When Zr36Ge17SbN18 (P-6m2) is calculated with r2SCAN, the shear modulus is 78 GPa and the Young's modulus is 202 GPa.

We ran r²SCAN+rVV10 on BaSiO$_{3}$ (#14) and found that its shear modulus is 36 GPa and its Young's modulus is 93 GPa.

When ordered Mg$_{0.25}$Zn$_{0.75}$Se (#215) is calculated with r2SCAN, the shear modulus is 26 GPa and the Young's modulus is 67 GPa.

We ran r²SCAN+rVV10 on the calcium hydride CaH (#129) and found that its shear modulus is 18 GPa and its Young's modulus is 44 GPa.

We ran r2SCAN on the strontium yttrium silver sulfide Sr$_{2}$YAg$_{5}$S$_{6}$ (#12) and found that its shear modulus is 21 GPa and its Young's modulus is 56 GPa.

When tetragonal TlInSe$_{2}$ (#140) is calculated with r²SCAN+rVV10, the shear modulus is 16 GPa and the Young's modulus is 42 GPa.

When Sr$_{3}$MgGe$_{2}$O$_{8}$ (#15) is calculated with r2SCAN, the shear modulus is 55 GPa and the Young's modulus is 138 GPa.

We ran r2SCAN on the cobalt germanide CoGe (#221) and found that its shear modulus is 40 GPa and its Young's modulus is 112 GPa.

When the hafnium zirconium antimonide HfZrSb (#62) is calculated with r2SCAN, the shear modulus is 53 GPa and the Young's modulus is 140 GPa.

When DyWB4 (Pbam) is calculated with r²SCAN+rVV10, the shear modulus is 212 GPa and the Young's modulus is 488 GPa.

We ran r2SCAN on Cu3In (Pmmn) and found that its shear modulus is 32 GPa and its Young's modulus is 89 GPa.

We ran r²SCAN+rVV10 on rock-salt TiC (#225) and found that its shear modulus is 196 GPa and its Young's modulus is 473 GPa. Experimentally, it has a shear modulus of 182 GPa (isotropic average of measured elastic constants) and a Young's modulus of 430 GPa (298 K).

When SrAlSiN3 (P21) is calculated with r²SCAN+rVV10, the shear modulus is 102 GPa and the Young's modulus is 256 GPa.

When RhGe$_{32}$Si$_{31}$ (#215) is calculated with r2SCAN, the shear modulus is 54 GPa and the Young's modulus is 134 GPa.

When Y4NiRh3 (Pm) is calculated with r2SCAN, the shear modulus is 30 GPa and the Young's modulus is 82 GPa.

When KPd$_{3}$Hg$_{2}$ intermetallic (#191) is calculated with r2SCAN, the shear modulus is 36 GPa and the Young's modulus is 94 GPa.

We ran r²SCAN+rVV10 on BaBiO(BO3) (Pnma) and found that its shear modulus is 33 GPa and its Young's modulus is 84 GPa.

When the dysprosium tin antimonide Dy$_{10}$Sn$_{3}$Sb$_{3}$ (#189) is calculated with r²SCAN+rVV10, the shear modulus is 46 GPa and the Young's modulus is 114 GPa.

We ran r2SCAN on chalcopyrite ZnGeAs$_{2}$ (#122) and found that its shear modulus is 44 GPa and its Young's modulus is 109 GPa.

When FeUO4 (Pca21) is calculated with r²SCAN+U, the shear modulus is 54 GPa and the Young's modulus is 142 GPa.

We ran r2SCAN on the scandium titanium nitride Sc$_{4}$TiN$_{4}$ (#166) and found that its shear modulus is 86 GPa and its Young's modulus is 219 GPa.

We ran r2SCAN on the indium tin bromide InSnBr$_{3}$ (#161) and found that its shear modulus is 2 GPa and its Young's modulus is 5 GPa.

When La$_{2}$SbN (#11) is calculated with r2SCAN, the shear modulus is 28 GPa and the Young's modulus is 73 GPa.

When ordered Ga$_{0.5}$Al$_{0.5}$Sb (#115) is calculated with r²SCAN+rVV10, the shear modulus is 33 GPa and the Young's modulus is 84 GPa.

We ran r²SCAN+U on the lanthanum manganese titanium oxide La$_{2}$MnTiO$_{6}$ (#14) and found that its shear modulus is 72 GPa and its Young's modulus is 188 GPa.

We ran PBEsol on Ti$_{6}$CN (#163) and found that its shear modulus is 56 GPa and its Young's modulus is 151 GPa.

When Fe$_{7}$Co$_{4}$Ga intermetallic (#65) is calculated with r2SCAN, the shear modulus is 104 GPa and the Young's modulus is 264 GPa.

When SrRhPb intermetallic (#12) is calculated with r2SCAN, the shear modulus is 23 GPa and the Young's modulus is 58 GPa.

We ran r2SCAN on the iron aluminum silicide FeAlSi (#107) and found that its shear modulus is 105 GPa and its Young's modulus is 259 GPa.

When the gallium titanium nitride GaTi$_{6}$N$_{3}$ (#11) is calculated with r2SCAN, the shear modulus is 90 GPa and the Young's modulus is 230 GPa.

When the strontium copper oxide SrCu$_{2}$O$_{3}$ (#65) is calculated with r2SCAN, the shear modulus is 52 GPa and the Young's modulus is 135 GPa.

We ran r2SCAN on Cu$_{2}$MgSiSe$_{2}$S$_{2}$ (#5) and found that its shear modulus is 29 GPa and its Young's modulus is 77 GPa.